Simulation summary

Task: estimate the DFT-PBE result for Ag3Au in No. 225.
Answer: formation energy -0.01 eV/atom

Task: estimate the MACE-MPA-0 (machine-learned potential) result for WC-type niobium nitride.
Answer: volume 10.9 Å³/atom
Experimentally, it has a volume of 10.44 Å³/atom (diffraction).